Calculations on Ta2AgAl (I4/mmm) with r2SCAN yield a density of 12.19 g/cm³, a mean distance to the nearest neighbour of 2.775 Å, a lattice constant a of 3.925 Å, a lattice constant c of 8.786 Å and a mean distance from the Ag site to its 12 nearest neighbours of 2.889 Å. With r2SCAN, we obtain for ScRhZn4 (F-43m) (+2.4% strain applied along the [001] axis) a density of 7.796 g/cm³, a mean distance to the nearest neighbour of 2.590 Å, a shortest distance from Sc to its first shell of neighbours of 2.906 Å, a longest distance from Sc to its first shell of neighbours of 3.049 Å and a mean transverse strain of -0.504 %. Calculations on Ca3InN (Pm-3m) with r2SCAN yield a density of 3.464 g/cm³, a mean distance to the nearest neighbour of 2.666 Å, a lattice constant a of 4.924 Å and a mean distance from the In site to its 12 nearest neighbours of 3.482 Å. In experiments on it, a = 4.986 Å (cubic). With PBEsol, we obtain for WAlS4 (P2_1/c) a density of 5.296 g/cm³, a mean distance to the nearest neighbour of 2.353 Å, a lattice constant a of 6.821 Å, a lattice constant b of 5.182 Å, a lattice constant c of 6.845 Å and a β of the conventional cell of 118.5 °. With r2SCAN, we obtain for lithium scandium oxide (I-42d) a density of 2.820 g/cm³, a mean distance to the nearest neighbour of 1.994 Å, a lattice constant a of 4.538 Å, a lattice constant c of 9.596 Å and a mean distance from the Sc site to its 4 nearest neighbours of 1.984 Å. Calculations on beryllium monoxide (I4/m) with r2SCAN yield a density of 2.600 g/cm³, a mean distance to the nearest neighbour of 1.579 Å, a lattice constant a of 6.794 Å, a lattice constant c of 2.769 Å and a shortest distance from Be to another atom of 1.579 Å. Experiment gives BeO (P63mc) a density of 3000 kg/m³ (300 K). Calculations on ReTiMoS6 (P3m1) with r²SCAN+D3(BJ) yield a density of 5.344 g/cm³, a mean distance to the nearest neighbour of 2.401 Å, a lattice constant a of 3.246 Å, a lattice constant c of 17.79 Å and a mean distance from the Re site to its 6 nearest neighbours of 2.382 Å. Calculations on LaCuS2 (P-42_1m) with r2SCAN yield a density of 4.755 g/cm³, a mean distance to the nearest neighbour of 2.536 Å, a lattice constant a of 6.407 Å, a lattice constant c of 4.535 Å and a mean distance from the La site to its 6 nearest neighbours of 2.867 Å. When LaCuS2 (monoclinic, P21/c) is measured, the density is 5.3 g/cm³ (single crystal, X-ray density). With PBEsol, we obtain for ordered CaHf0.5Zr0.5P2 (P2/m) a density of 4.843 g/cm³, a mean distance to the nearest neighbour of 2.680 Å, a lattice constant a of 6.570 Å, a lattice constant b of 3.788 Å, a lattice constant c of 6.883 Å and a β of the conventional cell of 108.5 °. With r2SCAN, we obtain for Sc2MoB6 (P6/mmm) a density of 4.957 g/cm³, a mean distance to the nearest neighbour of 1.994 Å, a lattice constant a of 5.340 Å, a lattice constant c of 3.401 Å and a mean distance from the Mo site to its 12 nearest neighbours of 2.447 Å. With r2SCAN, we obtain for CaZn2WO6 (R3) a density of 6.301 g/cm³, a mean distance to the nearest neighbour of 1.930 Å, a lattice constant a of 5.374 Å, a lattice constant c of 14.25 Å and a mean distance from the W site to its 6 nearest neighbours of 1.936 Å. Calculations on RbTcF6 (Fm-3m) (+1% (110) biaxial strain) with r2SCAN yield a density of 2.390 g/cm³, a mean distance to the nearest neighbour of 1.991 Å, a shortest distance from Rb to its first shell of neighbours of 2.801 Å, a longest distance from Rb to its first shell of neighbours of 2.849 Å and a strain normal to the (110) plane of -1.047 %. With r2SCAN, we obtain for ordered RbTa0.75Nb0.25O3 (Im-3m) a density of 7.393 g/cm³, a mean distance to the nearest neighbour of 2.183 Å, a lattice constant a of 8.069 Å and a mean distance from the Rb site to its 12 nearest neighbours of 2.853 Å. Calculations on Ti6ZnSn2 (P-62m) with r2SCAN yield a density of 6.031 g/cm³, a mean distance to the nearest neighbour of 2.694 Å, a lattice constant a of 7.307 Å, a lattice constant c of 3.514 Å and a mean distance from the Zn site to its 9 nearest neighbours of 2.632 Å. Calculations on Mg4Sc3Ag (Im-3m) with r2SCAN yield a density of 3.189 g/cm³, a mean distance to the nearest neighbour of 3.063 Å, a lattice constant a of 7.074 Å, a mean distance from Sc to its 8 nearest neighbours of 3.063 Å and a mean distance from Ag to its 8 nearest neighbours of 3.063 Å. With r2SCAN, we obtain for NbV2Mo3 (C2/m) a density of 8.804 g/cm³, a mean distance to the nearest neighbour of 2.663 Å, a lattice constant a of 9.219 Å, a lattice constant b of 4.477 Å, a lattice constant c of 5.360 Å and a β of the conventional cell of 124.6 °. Calculations on ordered AlAs0.2Sb0.8 (I-4m2) with r2SCAN yield a density of 4.123 g/cm³, a mean distance to the nearest neighbour of 2.620 Å, a lattice constant a of 4.302 Å, a lattice constant c of 30.34 Å and a mean distance from the Al site to its 4 nearest neighbours of 2.633 Å. Calculations on ordered BeZnSe1.5Te0.5 (R3m) with r2SCAN yield a density of 4.986 g/cm³, a mean distance to the nearest neighbour of 2.330 Å, a lattice constant a of 3.918 Å, a lattice constant c of 38.58 Å and a mean distance from the Be site to its 4 nearest neighbours of 2.325 Å. Calculations on TiNbCo10 (C2/m) with r2SCAN (remark: doubtful) yield a density of 8.729 g/cm³, a mean distance to the nearest neighbour of 2.450 Å, a lattice constant a of 7.052 Å, a lattice constant b of 7.148 Å, a lattice constant c of 5.785 Å and a β of the conventional cell of 107.7 °. With r²SCAN+D3(BJ), we obtain for ordered SbSeI0.25Cl0.75 (Cm) a density of 4.817 g/cm³, a mean distance to the nearest neighbour of 2.749 Å, a lattice constant a of 25.41 Å, a lattice constant b of 4.008 Å, a lattice constant c of 7.039 Å and a β of the conventional cell of 94.68 °. Calculations on RhB2 (Pmmn) with r2SCAN yield a density of 7.488 g/cm³, a mean distance to the nearest neighbour of 1.905 Å, a lattice constant a of 2.987 Å, a lattice constant b of 4.606 Å, a lattice constant c of 4.014 Å and a mean distance from the Rh site to its 8 nearest neighbours of 2.204 Å. Calculations on TaTi2AlB (P4/mmm) with r2SCAN yield a density of 6.702 g/cm³, a mean distance to the nearest neighbour of 2.304 Å, a lattice constant a of 4.235 Å, a lattice constant c of 4.345 Å and a mean distance from the Ta site to its 2 nearest neighbours of 2.172 Å. Calculations on Ni2In-type dicobalt germanide with PBEsol yield a density of 9.506 g/cm³, a mean distance to the nearest neighbour of 2.341 Å, a lattice constant a of 3.947 Å, a lattice constant c of 4.932 Å and a mean distance from the Co site to its first shell of neighbours of 2.534 Å. When it is measured, the density is 8.91 g/cm³ (hexagonal) and a = 3.914, c = 5.004 Å (X-ray diffraction). Calculations on NaIrF6 (R-3) (-1.5% strain applied along the [1-100] axis) with r2SCAN yield a density of 4.749 g/cm³ and a mean distance to the nearest neighbour of 1.934 Å.